DFT results

r2SCAN+rVV10 run on ZrMoSe4 in P-6m2 finished: formation enthalpy = -1.00 eV/atom
PET-MAD-S 1.6+D3(BJ) (machine-learned potential) run on ZrPtSe4 in P2/c finished: V/N = 23.5 Å³ per atom
DFT-PBE run on TiAs in P6_3/mmc, uniaxial ε_[1-100] = -1.5%, ε⊥ = 0 finished: ⟨dNN⟩ = 2.552 Å, minimum first-shell distance around Ti = 2.525 Å, first-shell Ti bond distance (max.) = 2.640 Å
DFT-PBE run on Rb2CrF6 in Fm-3m finished: spin polarization near the Fermi level = 100 %, largest single-site spin moment (m_max) = 1.875 Bohr magnetons
DFT-PBEsol run on RhCu in P-6m2, under biaxial strain of +1% in the (0001) plane (remark: doubtful) finished: magnetization M = 0.14 μB/atom
DFT-PBE run on FePtAs in P-62m finished: density = 12.01 g/cc, ⟨dNN⟩ = 2.509 Å, length of lattice vector a = 7.380 Å, unit-cell parameter c = 2.866 Å, mean radius of the first coordination shell around the arsenic site = 2.613 Å
DFT-PBEsol run on rocksalt HfN in Fm-3m, (001) in-plane biaxial strain of -1.5%, no out-of-plane cell relaxation finished: ⟨dNN⟩ = 2.211 Å, minimum first-shell distance around N = 2.211 Å, first-shell N bond distance (max.) = 2.245 Å
DFT-PBEsol run on NiCu3Al3 in Cm, -1.5% strain applied along the [010] axis finished: length of lattice vector a = 8.736 Å, length of lattice vector b = 3.052 Å, unit-cell parameter c = 6.511 Å, density = 6.329 g/cc, ⟨dNN⟩ = 2.478 Å, minimum first-shell distance around Ni = 2.458 Å
PET-OMAD-S (machine-learned potential) run on AgCuGa in R3m finished: lowest Γ-point phonon frequency excluding acoustic modes (imaginary reported as negative) = 79.74 cm^-1
DFT (r2SCAN) run on KScHf2O6 in Amm2, pressure: 15 GPa finished: length of lattice vector a = 7.979 Å, length of lattice vector b = 5.526 Å, unit-cell parameter c = 5.689 Å, density = 7.111 g/cc, ⟨dNN⟩ = 2.053 Å, minimum first-shell distance around O = 1.967 Å
DFT-PBEsol run on Sr2RuSnO6 in I4/m, uniaxial ε_[001] = +1%, ε⊥ = 0 finished: magnetization M = 0.20 μB/atom
MACE-MPA-0 (machine-learned potential) run on TiTa2NbC4 in P2/m, -0.8% strain applied along the [010] axis finished: energy difference ΔE with respect to the unstrained lattice = 1.096 meV per atom, longitudinal stress in uniaxial tension (+) or compression (−) = -4.008 GPa
GFN1-xTB (tight binding) run on ZrSi5C6 in P3m1 finished: V/N = 12.2 Å³ per atom
DFT-PBEsol run on Cs2PbCl3I3 in R3m finished: density = 4.567 g/cc, ⟨dNN⟩ = 2.966 Å, length of lattice vector a = 7.999 Å, unit-cell parameter c = 18.90 Å, ⟨dNN⟩ (Pb site, 3-fold coordination) = 2.564 Å
DFT (LDA) run on tetragonal SrRuO3 in I4/mcm finished: V/N = 11.6 Å³ per atom; vs experiment: SrRuO3 (Pnma): volume = 12.08 Å³/atom (diffraction)
PBE+U run on Rb2VOF4 in Cmcm finished: length of lattice vector a = 6.167 Å, length of lattice vector b = 14.71 Å, unit-cell parameter c = 6.778 Å
DFT-PBE run on K2LiVS4 in Fddd finished: harmonic mean of the directional hole effective masses = 1.998 m₀
r2SCAN+D3(BJ) run on TiReS2Te2 in P-6m2 finished: near-Fermi-level density of states (DOS, window half-width ≈ 0.2 eV) = 0.770 states/eV per atom
DFT-PBEsol run on Sr2HfNbO6 in I4/m, under biaxial strain of -2.25% in the (100) plane finished: near-Fermi-level density of states (DOS, window half-width ≈ 0.2 eV) = 0.229 states/eV per atom, energy difference ΔE with respect to the unstrained lattice = 14.98 meV per atom, average in-plane stress (tensile positive) = -8.158 GPa
DFT-PBEsol run on rocksalt InN in Fm-3m, under biaxial strain of +0.75% in the (001) plane (remark: doubtful) finished: near-Fermi-level density of states (DOS, window half-width ≈ 0.2 eV) = 0.011 states/eV per atom
DFT (LDA) run on ordered Mg0.5Cd0.5O in P4/mmm finished: computed energy band gap = 0.42 eV
PET-MAD-S 1.6 (machine-learned potential) run on TaSiGe2 in P3m1 (remark: without LO-TO splitting) finished: highest-frequency Γ mode without LO–TO splitting = 405 cm^-1
GLLB-SC run on SrSnBr4 in P4/nmm finished: computed direct band gap = 4.458 eV
DFT (r2SCAN) run on SnZnO2 in P3m1 finished: harmonic mean of the directional hole effective masses = 0.879 m₀